DFT results

formula; space group; system; method; remark; result; experiment
Te2TiO6; P21/c; -; MACE-MPA-0 (machine-learned potential); -; atomic volume 17 Å3/atom; -
Zn3CdSnSiO8; R3m, #160; -; MACE-MPA-0 (machine-learned potential); -; lowest optical phonon frequency at Γ (imaginary shown as negative) 51.58 cm-1; -
Hf3Al5; Pmmm, #47; -; MACE-MPA-0 (machine-learned potential); -; ΔEf -0.4 eV/atom; -
Y2GaAlO6; R3, #146; on the lattice of Sc2GaAlO6; r2SCAN; -; theoretical direct band gap 5.422 eV; -
LiTaO3; R-3c, #167; -; PBEsol; -; lowest optical phonon frequency at Γ (imaginary shown as negative) -159.5 cm-1; -
CaFeSi2O6; C2/c; spins ferromagnetic; AM05; -; highest spin moment of any atom 3.585 μB; -
Si2GeO6; C222; +2.25% biaxial strain in the (001) plane; PBEsol; -; "length of lattice vector a 5.258 Å; unit-cell parameter b 9.251 Å; c 5.506 Å; volumetric mass density 2.787 g/cc; average nearest-neighbour interatomic distance 1.636 Å; minimum first-shell distance around Ge 1.736 Å"; -
zinc-blende GaSb; F-43m, #216; -; PBEsol; -; atomic volume 28 Å3/atom; -
WMoSeTe3; P3m1; -; HSE06@PBE; -; theoretical direct band gap 1.274 eV; -
HfTiO4; C2/m; +1.2% biaxial strain in the (001) plane; PBEsol; -; theoretical E_gap 2.7 eV; HfTiO4 (orthorhombic, Pbcn): optical gap 3.42 eV (film, annealed, indirect allowed transition, XPS Hf:Ti 0.38:0.62, optical absorption)
1T-TaS2; P-3m1, #164; -; optB88-vdW; -; theoretical E_gap 0.0 eV; -
S; P3121, #152; -; PET-OMAD-S+D3(BJ) (machine-learned potential); doubtful: it relaxed to a cell whose proportions differ from the given one's by over 8%; "polycrystalline shear modulus in the Voigt-Reuss-Hill approximation 12.42 GPa; Young's modulus (Voigt–Reuss–Hill average) 32.45 GPa; elastic constant C11 30.75 GPa; elastic constant C12 15.69 GPa; elastic constant C13 21.26 GPa; elastic constant C33 117.4 GPa"; "S (Fddd): Young's modulus 19.5 GPa; S (orthorhombic, Fddd): shear modulus 5.3 GPa (single crystal, 298 K, isotropic average)"
KLaZr2O6; Pmm2; -; PBEsol; doubtful; electron effective mass m* 0.69 m₀; -
Fe2MnNi; P2/m, #10; -; PBE; not the ground state; average distance from the Mn site to its 12 nearest neighbors 2.486 Å; -
Cs4TiGeCl12; R-3m, #166; -; PBE; doubtful; electron effective mass m* 3.34 m₀; -
cubic BP; -; -2.4% biaxial strain in the (110) plane; PBEsol; -; static k value 10; unstrained BP (cubic, F-43m): static permittivity 11 (298 K)
Pt2GeSi; Pmn21; +1.5% biaxial strain in the (001) plane; PBE; -; atomic volume 16 Å3/atom; -
Sc2GeSiO7; Cm; +0.8% biaxial strain in the (001) plane; r²SCAN+rVV10; doubtful; hole eff. mass (directional harmonic avg.) 2.897 m₀; -
TaMo; R-3m, #166; -; SCAN; doubtful: it includes the strain energy of another functional's geometry; ΔEf 0.2 eV/atom; -
Nb8C5N; Cmmm, #65; -1.5% biaxial strain in the (010) plane; LDA; -; "near-Fermi-level density of states (DOS, window half-width ≈ 0.4 eV) 0.413 states/eV per atom; energy difference ΔE with respect to the unstrained lattice 11.97 meV atom⁻¹; avg. in-plane stress (+ = tension) -10.68 GPa"; -
In3Al3PAs5; Cm; -4.5% uniaxial strain along [001], other dimensions held; PBEsol; -; theoretical E_gap 0.7 eV; -
HfSi; Cmmm, #65; -; PET-OMat-S (machine-learned potential); doubtful: it relaxed to a cell whose proportions differ from the given one's by over 8%; atomic volume 18 Å3/atom; HfSi (Pnma): volume 16.97 Å³/atom (diffraction)
BaSrMo2O6; P4/mmm, #123; -3.6% biaxial strain in the (001) plane; PBE; -; "near-Fermi-level density of states (DOS, window half-width ≈ 0.2 eV) 0.378 states/eV per atom; avg. in-plane stress (+ = tension) -16.31 GPa"; -
Y2AlBN4; Cm, #8; -; PBE; -; "length of lattice vector a 11.21 Å; unit-cell parameter b 3.472 Å; c 6.207 Å; volumetric mass density 4.208 g/cc; average nearest-neighbour interatomic distance 1.782 Å; angle β between the conventional lattice vectors a and c 117.4 °"; -